crystal & space group & case & theory & result & lab value \\
\hline
orthorhombic sulfur dioxide (SO2) & Aea2, no. 41 & -0.8% axial strain in the [100] direction & r2SCAN+D3(BJ) & lowest photon energy hν with α ≥ 10 μm⁻¹ 3.821 eV; reflectance at 589 nm 7.944 %; index of refraction n for 589 nm light 1.785; Im(ñ) at 589 nm 0.000; index of refraction n for 193 nm light 1.202; Im(ñ) at 193 nm 0.058 & SO2 (Aea2): refractive index = 1.48 (film, at 670 nm, 85 K, two-angle laser interferometry) \\
orthorhombic scandium(III) sulfide (Sc2S3) & Fddd, no. 70 & - & HSE & lowest photon energy hν with α ≥ 10 μm⁻¹ 3.100 eV; reflectance at 589 nm 23.38 %; index of refraction n for 589 nm light 2.873; Im(ñ) at 589 nm 0.000; index of refraction n for 193 nm light 2.131; Im(ñ) at 193 nm 1.745 & - \\
BaHfSb2O8 & P-3m1 & - & SCAN & lowest photon energy hν with α ≥ 10 μm⁻¹ 4.091 eV; reflectance at 589 nm 9.807 %; index of refraction n for 589 nm light 1.912; Im(ñ) at 589 nm 0.000; index of refraction n for 193 nm light 2.052; Im(ñ) at 193 nm 0.334 & - \\
tetragonal Cs2PdCdBr6 & I4/mmm, no. 139 & - & GGA-PBEsol & lowest photon energy hν with α ≥ 10 μm⁻¹ 0.821 eV; index of refraction n for 589 nm light 2.078; Im(ñ) at 589 nm 1.047; index of refraction n for 193 nm light 2.175; Im(ñ) at 193 nm 0.720 & - \\
triclinic GaAlSTeSe & P1, no. 1 & -1.5% biaxial strain in (100), no Poisson relaxation & r²SCAN & lowest photon energy hν with α ≥ 10 μm⁻¹ 2.931 eV; reflectance at 589 nm 23.52 %; index of refraction n for 589 nm light 2.883; Im(ñ) at 589 nm 0.000; index of refraction n for 193 nm light 1.998; Im(ñ) at 193 nm 2.255 & - \\
orthorhombic BNH5Cl & Cmc2_1, no. 36 & - & r2SCAN+rVV10 & lowest photon energy hν with α ≥ 10 μm⁻¹ 7.114 eV; reflectance at 589 nm 6.255 %; index of refraction n for 589 nm light 1.667; Im(ñ) at 589 nm 0.000; index of refraction n for 193 nm light 1.985; Im(ñ) at 193 nm 0.008 & - \\
MgGa2Te4 & Aem2 & - & HSE12 & lowest photon energy hν with α ≥ 10 μm⁻¹ 2.725 eV; reflectance at 589 nm 26.31 %; index of refraction n for 589 nm light 3.106; Im(ñ) at 589 nm 0.020; index of refraction n for 193 nm light 1.913; Im(ñ) at 193 nm 2.306 & - \\
trigonal K2SrPbGe2O7 & P3, no. 143 & - & r²SCAN & lowest photon energy hν with α ≥ 10 μm⁻¹ 4.091 eV; reflectance at 589 nm 9.176 %; index of refraction n for 589 nm light 1.869; Im(ñ) at 589 nm 0.000; index of refraction n for 193 nm light 1.580; Im(ñ) at 193 nm 0.531 & - \\
alpha-gallium oxide & - & under +6.75% shear between [11-20] and [1-100] & HSE & lowest photon energy hν with α ≥ 10 μm⁻¹ 5.624 eV; reflectance at 589 nm 9.771 %; index of refraction n for 589 nm light 1.909; Im(ñ) at 589 nm 0.000; index of refraction n for 193 nm light 2.170; Im(ñ) at 193 nm 0.247 & Ga2O3 (R-3c): refractive index = 2.01 (film, 269 nm, at 633 nm, spectroscopic ellipsometry) \\
rhombohedral lutetium(III) telluride (Lu2Te3) & R-3m, no. 166 & - & r2SCAN+D3(BJ) & lowest photon energy hν with α ≥ 10 μm⁻¹ 2.264 eV; reflectance at 589 nm 32.78 %; index of refraction n for 589 nm light 3.670; Im(ñ) at 589 nm 0.179; index of refraction n for 193 nm light 1.842; Im(ñ) at 193 nm 1.650 & - \\
C2N2Te & Cmce & - & optPBE-vdW & lowest photon energy hν with α ≥ 10 μm⁻¹ 3.955 eV; reflectance at 589 nm 11.18 %; index of refraction n for 589 nm light 2.005; Im(ñ) at 589 nm 0.000; index of refraction n for 193 nm light 1.917; Im(ñ) at 193 nm 1.046 & - \\
hexagonal CuCNSe & P6_3mc, no. 186 & - & TPSSh & lowest photon energy hν with α ≥ 10 μm⁻¹ 4.010 eV; reflectance at 589 nm 14.59 %; index of refraction n for 589 nm light 2.236; Im(ñ) at 589 nm 0.000; index of refraction n for 193 nm light 1.549; Im(ñ) at 193 nm 1.052 & - \\
trigonal Zr2HfS2Se4 & P3m1, no. 156 & (0001) in-plane biaxial strain of -1.5% & PBEsol0 & lowest photon energy hν with α ≥ 10 μm⁻¹ 2.559 eV; reflectance at 589 nm 30.39 %; index of refraction n for 589 nm light 3.457; Im(ñ) at 589 nm 0.001; index of refraction n for 193 nm light 2.639; Im(ñ) at 193 nm 1.740 & - \\
tetragonal Sr2Li2STeF2 & P4mm, no. 99 & - & HSE & lowest photon energy hν with α ≥ 10 μm⁻¹ 4.616 eV; reflectance at 589 nm 12.62 %; index of refraction n for 589 nm light 2.102; Im(ñ) at 589 nm 0.000; index of refraction n for 193 nm light 2.219; Im(ñ) at 193 nm 1.498 & - \\
tetragonal Tl2ZnF4 & I4/mmm, no. 139 & +2% biaxial strain in (001), no Poisson relaxation & HSEsol & lowest photon energy hν with α ≥ 10 μm⁻¹ 5.178 eV; reflectance at 589 nm 8.476 %; index of refraction n for 589 nm light 1.821; Im(ñ) at 589 nm 0.000; index of refraction n for 193 nm light 2.040; Im(ñ) at 193 nm 1.054 & - \\
chalcopyrite CuBSe2 & - & (100) in-plane biaxial strain of +1% & TASK & lowest photon energy hν with α ≥ 10 μm⁻¹ 3.015 eV; reflectance at 589 nm 25.47 %; index of refraction n for 589 nm light 3.038; Im(ñ) at 589 nm 0.000; index of refraction n for 193 nm light 2.579; Im(ñ) at 193 nm 1.428 & - \\
tetragonal CsInSe & P4/nmm, no. 129 & - & rMS-RPBEl & lowest photon energy hν with α ≥ 10 μm⁻¹ 2.184 eV; reflectance at 589 nm 27.15 %; index of refraction n for 589 nm light 3.112; Im(ñ) at 589 nm 0.422; index of refraction n for 193 nm light 1.193; Im(ñ) at 193 nm 1.069 & - \\
BeZn2Te3 & Cmc21 & - & DD-r2SCANH & lowest photon energy hν with α ≥ 10 μm⁻¹ 3.851 eV; reflectance at 589 nm 22.20 %; index of refraction n for 589 nm light 2.782; Im(ñ) at 589 nm 0.000; index of refraction n for 193 nm light 2.455; Im(ñ) at 193 nm 2.826 & - \\
hexagonal tin telluride (SnTe) & P6_3/mmc, no. 194 & input structure: wurtzite (B4) & GGA-PBEsol & lowest photon energy hν with α ≥ 10 μm⁻¹ 0.762 eV; reflectance at 589 nm 50.22 %; index of refraction n for 589 nm light 3.375; Im(ñ) at 589 nm 2.825; index of refraction n for 193 nm light 1.350; Im(ñ) at 193 nm 1.918 & SnTe (Fm-3m): refractive index = 6.5 \\
LiSbS2 & Pnma & at 3 GPa & M08-HX & lowest photon energy hν with α ≥ 10 μm⁻¹ 5.105 eV; reflectance at 589 nm 18.08 %; index of refraction n for 589 nm light 2.479; Im(ñ) at 589 nm 0.000; index of refraction n for 193 nm light 3.568; Im(ñ) at 193 nm 1.721 & - \\
orthorhombic HgBrI & Cmc2_1, no. 36 & under an applied pressure of 4 GPa & HSE06+D3 & lowest photon energy hν with α ≥ 10 μm⁻¹ 3.031 eV; reflectance at 589 nm 20.56 %; index of refraction n for 589 nm light 2.659; Im(ñ) at 589 nm 0.002; index of refraction n for 193 nm light 2.485; Im(ñ) at 193 nm 1.411 & - \\
orthorhombic chromium disilicide (CrSi2) & Fddd, no. 70 & - & PBE0-1/3 & lowest photon energy hν with α ≥ 10 μm⁻¹ 2.450 eV; reflectance at 589 nm 44.66 %; index of refraction n for 589 nm light 5.029; Im(ñ) at 589 nm 0.011; index of refraction n for 193 nm light 4.481; Im(ñ) at 193 nm 2.778 & CrSi2 (P6222): refractive index = 0.314 (at 112.7 nm, polycrystalline film, synchrotron ellipsometry) \\
orthorhombic NaCu3ZrSe2S2 & Cmm2, no. 35 & - & r2SCAN0+SOC & lowest photon energy hν with α ≥ 10 μm⁻¹ 4.550 eV; reflectance at 589 nm 16.28 %; index of refraction n for 589 nm light 2.353; Im(ñ) at 589 nm 0.000; index of refraction n for 193 nm light 1.819; Im(ñ) at 193 nm 1.395 & - \\
zincblende magnesium selenide & - & (001) in-plane biaxial strain of +3% & r²SCAN & lowest photon energy hν with α ≥ 10 μm⁻¹ 4.425 eV; reflectance at 589 nm 14.27 %; index of refraction n for 589 nm light 2.214; Im(ñ) at 589 nm 0.000; index of refraction n for 193 nm light 1.933; Im(ñ) at 193 nm 1.724 & unstrained MgSe (rock salt, Fm-3m): refractive index = 2.44 (at 589 nm) \\